Sr2AlBiO6 [Fm-3m], at 3 GPa by r2SCAN → cell parameter a 7.905 Å, crystal density 6.820 g cm⁻³, mean NN distance 2.090 Å, minimum distance from Al to its nearest neighbors 1.893 Å, maximum first-shell Al–neighbour separation r_max 1.893 Å, change in cell volume -1.832 %
CsCl-type LiPb, -3.6% [110] uniaxial strain by PBEsol → mean atomic volume 21.2 Å3/atom; vs experimental value: unstrained LiPb (Pm-3m): volume = 21.84 Å³/atom (diffraction)
Ba₂AgSb [#225] by revPBE+D3(BJ) (remark: doubtful: the k-points may have missed a band edge, or a crossing of bands) → theoretical minimum direct band gap 0.590 eV
TlGaSeTe [P63mc] by PBE+D3(BJ) → mean atomic volume 29.9 Å3/atom